Computed values

- B2 ruthenium monoaluminide: RPBE volume 13.8 Å³ per atom; vs observed: volume = 13.39 Å³/atom (diffraction)